DFT results

PET-MAD-S 1.6+D3(BJ) (machine-learned potential) run on alpha-cristobalite SiO2 in P41212 finished: cell volume per atom = 13.7 Å³/atom [experiment: volume 14.11 Å³/atom (10 K, diffraction)]
rigid-ion Morse (force field) run on gamma-Mg₂O₄Si finished: cell volume per atom = 9.7 Å³/atom [experiment: volume 9.36 Å³/atom (diffraction)]
PBE+U run on FeInMn₄O₇ in P6₃/mmc, No. 194 finished: cell volume per atom = 13.4 Å³/atom
DFT (PBEsol) run on Co₂NiPd in P4/mmm, No. 123 finished: cell volume per atom = 11.5 Å³/atom
SevenNet-0 (machine-learned potential) run on AlFeNi₆ in P4/mmm, No. 123 finished: cell volume per atom = 11.1 Å³/atom
PET-MAD-S 1.6 (machine-learned potential) run on GeSi₃TaV₃ in Pmm2, No. 25 finished: cell volume per atom = 13.9 Å³/atom
DFT (PBE) run on Se in Pm-3m, +3.6% biaxial strain in the (001) plane finished: cell volume per atom = 23.8 Å³/atom [experiment: unstrained Se (P21/c): volume 29.81 Å³/atom (299 K, diffraction)]
PET-OMat-S (machine-learned potential) run on Ba3Al2Sn2 in Immm, +2.4% biaxial strain in the (001) plane finished: cell volume per atom = 37.6 Å³/atom [experiment: unstrained Ba3Al2Sn2 (Immm): volume 35.41 Å³/atom (diffraction)]